β-Cu₂P₂O₇ by SevenNet-l3i5 (machine-learned potential) → volume 11.6 Å³ per atom [experimental value: volume = 10.91 Å³/atom (diffraction)]